[PBE] BiCu3S3 (space group R-3), +1.6% (0001) biaxial strain: average volume per atom = 19.5 Å3/atom [experiment: unstrained BiCu3S3 (P212121): volume = 19.26 Å³/atom (diffraction)]